DFT results

Crystal & Symmetry & Theory & Remark & Formation energy per atom [eV per atom] & observed \\
\hline
Ti$_3$Au & P4/mmm & HSE06 & doubtful: it includes the strain energy of another functional's geometry & -0.22 & - \\
PdPt$_3$Ge$_8$ & Pm$\bar{3}$m & TM & - & -0.27 & - \\
Ba$_6$FeCoC$_8$ & P$\bar{1}$ & BEEF-vdW & doubtful: it includes the strain energy of another functional's geometry & -0.05 & - \\
Y$_2$Ir$_2$Co & Immm & PET-OMat-S (machine-learned potential) & - & -0.61 & - \\
ScPd6Te & P4/mmm & PET-OMat-S (machine-learned potential) & - & -0.53 & - \\
Ti$_5$Fe$_4$Au & P4/mmm & optB86b-vdW & doubtful: it includes the strain energy of another functional's geometry & -0.46 & - \\
GeTa$_2$C$_2$Sn & I$\bar{4}$m2 & vdW-DF-cx & doubtful: it includes the strain energy of another functional's geometry & 0.73 & - \\
CTAS (Ca$_3$Al$_3$Si$_2$TaO$_{14}$) & - & WC & doubtful: it includes the strain energy of another functional's geometry & -3.06 & - \\
Fe$_6$CoPt$_2$Ni$_3$ & P4mm & r2SCAN & doubtful: it includes the strain energy of another functional's geometry & -0.14 & - \\
SnSi$_7$C$_2$Ge$_6$ & R3m & PBEsol & - & 0.24 & - \\
SiCP$_2$ & P1 & PBEsol & - & 0.23 & - \\
Sn$_4$PbHgSe$_6$ & C2/m & LDA & doubtful: it includes the strain energy of another functional's geometry & -0.37 & - \\
Mg$_2$Ni$_3$Si Laves phase & - & rev-vdW-DF2 & doubtful: it includes the strain energy of another functional's geometry & -0.47 & - \\
TiSi & Cmmm & r2SCAN & - & -0.54 & TiSi (Pnma): formation enthalpy = -145 kJ/mol (direct reaction calorimetry) \\
C15 TaCo$_2$ & Fd$\bar{3}$m & BLYP & doubtful: it includes the strain energy of another functional's geometry & -0.14 & - \\
Ga$_3$PBi$_2$ & P4/mmm & PET-OMAD-S (machine-learned potential) & - & 0.11 & - \\
Ge$_2$TiTe$_4$ & C2/m & MS2 & doubtful: it includes the strain energy of another functional's geometry & -0.26 & - \\
Mo2IrO6 & P-3m1 & r2SCAN & not the ground state & -1.45 & - \\
Ti$_3$Co$_5$ & P4/mmm & PET-OMat-S (machine-learned potential) & - & -0.27 & - \\
Al4Cu2NbW & #5 & BEEF-vdW & - & -0.10 & - \\
BaBPO$_5$ & P3$_2$21 & r2SCAN & - & -2.95 & - \\
HfTaIr$_6$ & Fm$\bar{3}$m & SevenNet-0 (machine-learned potential) & - & -0.75 & - \\
TiFeRhGe & F$\bar{4}$3m & r2SCAN & - & -0.53 & - \\
NiAg$_2$Cu$_5$ & Pmmm & PET-OMat-S (machine-learned potential) & - & 0.11 & - \\